{"formula": "InAuP2O6", "sg": "C2", "case": "in the InAgP2O6 lattice", "xc": "DFT (LDA)", "calculated direct band gap [eV]": 0.557}
{"formula": "LiC", "sg": "Immm", "case": "(001) in-plane biaxial strain of +4.5%", "xc": "HSE06@PBE", "calculated direct band gap [eV]": 4.886}
{"formula": "ScCuCr2S4", "sg": "P4/mmm", "case": "at 5 GPa", "xc": "DFT-PBE", "maximum spin magnetic moment on a single atom [μ_B]": 0.774}
{"formula": "AgInO2", "sg": "P4/mmm", "xc": "PBE+D3(BJ)", "V/N [Å³ per atom]": 14.6, "observed": "AgInO2 (R-3m): volume = 14.63 Å³/atom (diffraction)"}
{"formula": "NbSn2S5Se", "sg": "P3m1", "xc": "r2SCAN+D3(BJ)", "DOS within ~0.2 eV of E_F [states/eV per atom]": 0.273}
{"formula": "Ga2InBi3", "sg": "P-3m1", "xc": "PET-OMat-S (machine-learned potential)", "formation energy from the elements [eV per atom]": 0.12}
{"formula": "SrTiO3", "sg": "Amm2", "case": "-3% uniaxial strain along [001]", "xc": "DFT-PBE", "lowest zone-centre optic mode frequency (negative when imaginary) [cm⁻¹]": -154.9, "average ε_∞": 6.271, "static refractive index n(0) averaged over directions": 2.504, "observed": "unstrained SrTiO3 (Pm-3m): electronic permittivity = 6.1 (refractive index squared); unstrained SrTiO3 (cubic, Pm-3m): refractive index = 2.41 (298 K)"}
{"formula": "ordered Hf0.5Zr0.5O2", "sg": "I-4m2", "xc": "DFT-PBE", "lowest zone-centre optic mode frequency (negative when imaginary) [cm⁻¹]": 127.1, "average ε_∞": 4.258}